DFT results

We ran PW91 on ZrGeTiSiSe8 (I-4m2) (at 10 GPa) and found that its volume is 24 Å³ per atom.

When PtPd2NiSi4 (Pm) (+2% biaxial strain in the (001) plane) is calculated with PBE, the volume is 15 Å³ per atom.

When HfTa4C5 (Immm) (+0.5% uniaxial strain along [001]) is calculated with PBE, the volume is 11 Å³ per atom.

When V9CrFe2Ga4 (Pm) is calculated with PBE, the volume is 13 Å³ per atom.

We ran PET-OMAD-S (machine-learned potential) on W3Nb (P2/m) and found that its volume is 16 Å³ per atom.

We ran LDA on ScB2N3 (Fmm2) and found that its volume is 9 Å³ per atom.

We ran SevenNet-0 (machine-learned potential) on V2TaNbO8 (Immm) (+0.8% strain applied along the [001] axis) and found that its volume is 12 Å³ per atom.

Experimentally, Au3Cd (P4/mmm) at ambient pressure has a volume of 17.46 Å³/atom (diffraction). When Au3Cd (Pm-3m) (at 12 GPa) is calculated with PBE, the volume is 17 Å³ per atom.

When Ba2BiNbO6 (P4/mmm) is calculated with SCAN, the volume is 16 Å³ per atom.

Experimentally, unstrained Si3N4 (P63/m) has a volume of 10.40 Å³/atom (295 K, diffraction). When willemite-II Si3N4 (-2% strain applied along the [111] axis) is calculated with PBEsol, the volume is 9 Å³ per atom.

In the lab, InN (P63mc) shows a volume of 15.39 Å³/atom (diffraction). When wurtzite InN is calculated with PBEsol, the volume is 16 Å³ per atom.

Experiment gives unstrained AlN (P63mc) a volume of 10.43 Å³/atom (diffraction). When w-AlN (+0.8% strain applied along the [0001] axis) is calculated with PET-OMat-S (machine-learned potential), the volume is 11 Å³ per atom.

When SnGe3 (R3m) is calculated with r2SCAN, the volume is 26 Å³ per atom.

When NbCoCu (Imma) (-1.2% strain applied along the [001] axis) is calculated with PBEsol, the volume is 13 Å³ per atom.

We ran EAM (force field) on Co11Pd3 (P3m1) and found that its volume is 12 Å³ per atom.

We ran PBE on zinc-blende SiGe and found that its volume is 22 Å³ per atom.